Task: estimate the r2SCAN result for ordered LaMg0.5Cd0.5 in P4/mmm, tetragonal.
Answer: average volume per atom 31 Å3/atom

Q: What does PBEsol give for intermetallic HfCu2Zn in P4/mmm, tetragonal?
A: The average volume per atom is 15 Å3/atom.

Q: What does LDA give for TaIrRhZn in I-4m2 (+1.5% uniaxial strain along [001], other dimensions held)?
A: The calculated energy band gap is 0.0 eV.

Task: estimate the EAM (force field) result for Pd (palladium) in Fm-3m, cubic (+3.6% uniaxial strain along [110]).
Answer: average volume per atom 15 Å3/atom
Experimentally, unstrained Pd (Fm-3m) has a volume of 14.75 Å³/atom (diffraction).